DFT results

K2NiF4-type Ba$_2$ZrS$_4$ was studied in r2SCAN, of the electrons alone, at long wavelengths, where its birefringence δ equals 0.136 and its refr. index equals 2.536. YAl$_2$Si$_2$ [No. 164] was studied in DFT-r2SCAN, where its lowest principal value of ρ$_e$-ph at room temperature from the r2SCAN functional equals 10.48 μΩ cm, its ratio of the largest to the smallest principal resistivity calculated with r2SCAN equals 10.88, its phonon-limited resistivity at 77 K from the Ziman formula (r2SCAN) equals 1.90 μΩ cm, its temperature coefficient of the phonon-limited resistivity at room temperature equals 0.389 % per K, its r2SCAN Drude scattering time τ at room temperature equals 14.6 fs and its ħω_p (r²SCAN) equals 4.73 eV. KGaTe2 [I-42d] was studied in DFT-HSE06, where its calculated band gap equals 2.1 eV. Within HSE06+D3, HgZnCl$_4$ [No. 112] is found to have a ΔH$_f$ of -1.0 eV/atom. As measured, CaRh2 (Fd-3m) has an electron–phonon coupling constant of 0.63 (polycrystal, by McMillan's formula, McMillan equation). CaRh2 [Fd-3m] was studied in linear response in PBEsol, where its electron-phonon coupling constant equals 1.63. Within DFT-r2SCAN, CaRu2P2 [I4/mmm] is found to have a calculated density of 6.24 g/cm³, a decomposition energy ΔE$_d$ (compound minus competing phases) of -160 meV atom⁻¹, a cohesive energy per atom of 5.32 eV/atom and a DOS at the Fermi level of 0.25 per eV per atom. Sc2RuOs [Fm-3m] was studied in DFT-r2SCAN, where its imaginary part of the interband dielectric function averaged over 800–2500 nm equals 6.7, its average C$_{abs}$/V of a small sphere in water (λ = 700–1350 nm) equals 9.0 μm² per μm³ and its average C$_{abs}$/V of a small sphere in water (λ = 400–700 nm) equals 16.2 μm² per μm³. Experimentally, RbReO4 (H0_4, I41/a) has a density of 4.99 g/cm³. Within DFT-r2SCAN, RbReO$_4$ [No. 82] is found to have a calculated density of 5.16 g/cm³. GaB$_2$P$_3$O$_{12}$ [No. 82] was studied in DFT-r2SCAN, where its calculated density equals 2.98 g/cm³, its decomposition energy ΔE$_d$ (compound minus competing phases) equals 27 meV atom⁻¹ and its cohesive energy per atom equals 5.70 eV/atom. Within DFT-r2SCAN, Cs2Ni3Se4 [Fmmm] is found to have a high-frequency dielectric constant of 6.78, a frequency of the lowest-lying optical mode of 50 1/cm, a highest optical phonon frequency for q → 0 including the nonanalytic term of 297 1/cm, a maximum refractive index n over all polarization directions of 2.82 and an average transverse effective charge of nickel of 0.04 e. Nb3N4 [Pm-3m] was studied in DFT-r2SCAN, where its calculated density equals 7.05 g/cm³, its decomposition energy ΔE$_d$ (compound minus competing phases) equals 138 meV atom⁻¹, its cohesive energy per atom equals 6.57 eV/atom and its DOS at the Fermi level equals 0.25 per eV per atom. Within DFT-PBEsol, Mg$_3$Pd$_3$GeSb$_2$ [No. 44] is found to have a calculated density of 6.62 g/cm³ and a DOS at the Fermi level of 0.41 per eV per atom. Th2AsN2 [P-3m1] was studied in r2SCAN+rVV10, where its ΔH$_f$ equals -1.7 eV/atom. Cd2PI [Pna21] was studied in DFT-HSE06, where its calculated direct gap E$_g$^dir equals 2.05 eV. Within r2SCAN+rVV10, PbCN$_2$ [No. 12] is found to have a ΔH$_f$ of 0.0 eV/atom. Within DFT-r2SCAN, VCrB$_4$ [No. 160] is found to have a cell volume per atom of 8 Å^3/atom.